DFT results

Compound	Space group	Case	Theory	Remark	E_vac − E_CBM [eV]	lab value
(100)-oriented Si3CGe2 surface	Imm2, orthorhombic	thickness t = 3.6 Å	DFT-PBE	-	4.20	-
MgSnCTe	-	(11-20) film, ~8 Å thick, indexed on the ordered crystal's axes	DFT-PBE	-	4.34	-
(11-20)-oriented potassium lutetium sulfide surface	R-3m, rhombohedral	thickness t = 8.0 Å	DFT-r2SCAN	-	1.90	-
Bi3SbTe6	Pm	sheet, 1 layer	PBEsol+D3	-	4.49	-
(010)-oriented PbSiGe2 surface	Cm, monoclinic	thickness t = 4.2 Å	DFT (LDA)	-	4.36	-
In6SbAs2P3	P31m	(10-10) surface, 6.5 Å film	r²SCAN+D3(BJ)	-	4.20	-
tin(IV) sulfide	-	sheet	DFT-PBEsol	-	5.20	-
InGaSe2	P3m1	sheet, 1 layer	DFT (LDA)	doubtful	4.52	-
(10-10)-oriented wurtzite aluminium phosphide surface	P63mc, hexagonal	thickness t = 13.4 Å	HSE06@PBE	-	3.61	-
2H-molybdenum ditelluride	-	sheet, thickness of 2 layers	DFT-r2SCAN	-	3.89	MoTe2 (P63/mmc): electron affinity 4.14 eV (film, 5.6 nm, UPS valence edge combined with the Tauc gap)
(111)-oriented carbon surface	Fd-3m, cubic	hydrogen-terminated film, 10.3 Å thick	HSE06@PBE	-	0.68	-
(100)-oriented Mg2SnSiN4 surface	I-4, tetragonal	thickness t = 11.8 Å	DFT-PBEsol	-	5.08	-
GaAlO3	R3c	(11-20) surface, 4.9 Å film	RPBE	-	4.49	-
AlInGa4P4As2	Cm	(010) surface, 11.9 Å film	HSE06@PBE	-	4.13	-
(111)-oriented alpha-tin surface	Fd-3m, cubic	hydrogen-terminated film, 11.3 Å thick	DFT-PBEsol	-	4.49	-
HgS	-	(110) film, about 12 Å thick, with Se for the outermost S	WC	-	4.91	-
(100)-oriented SnGeO4 surface	P-421m, tetragonal	thickness t = 4.7 Å	DFT-PBE	-	5.74	-
(0001)-oriented 2H-germanium surface	-	hydrogen-terminated film, 9.9 Å thick	HSE03	-	3.74	-
GaAlS3	Cm	(010) surface, 7.2 Å film	HSE06@PBE	-	3.75	-
Al5InSe4S2	-	sheet	DFT-r2SCAN	doubtful	3.61	-
(0001)-oriented corundum-type indium(III) oxide surface	R-3c, rhombohedral	thickness t = 4.8 Å	DFT-PBEsol	-	4.40	In2O3 (Ia-3): electron affinity 4.3 eV
aluminum nitride	-	(110) film, t ≈ 11 Å, outermost Al atoms replaced with In	DFT-PBEsol	-	4.19	-
zinc-blende InP	F-43m	(110) surface, 6.3 Å film	DFT-PBE	-	4.49	electron affinity 4.4 eV ((110) face, derived from the photoelectric threshold)
ZnS	R3m	(11-20) surface, 5.8 Å film	PBEsol+D3(BJ)	-	3.08	ZnS (phase not stated): electron affinity 3.9 eV (300 K)
(110)-oriented SiSn surface	F-43m, cubic	hydrogen-terminated film, 8.5 Å thick	HSE06@PBE	-	3.11	-
LuAgSe2 (lutetium silver selenide)	P212121, orthorhombic	(001)-oriented surface, thickness t = 20.1 Å	DFT-r2SCAN	-	4.43	-
MoCoSi	F-43m	(110) surface, 7.8 Å film	RPBE	-	4.36	-
MgZn2Te3 (magnesium zinc telluride)	P3m1, trigonal	(11-20)-oriented surface, thickness t = 8.9 Å	vdW-DF-cx	-	3.25	-
CdCl2	R-3m	sheet, 2 layers	PBE+D3(BJ)	-	4.19	-
Hf3ZrSe8	-	sheet	revPBE	-	5.05	-
indium monotelluride	-	Pb replacing In (Pb_In) in a sheet, 5.56% Pb-doped	DFT-HSE06	-	4.27	-
(11-20)-oriented lithium bismuthate surface	R-3c, rhombohedral	thickness t = 8.1 Å	DFT-PBEsol	-	6.97	-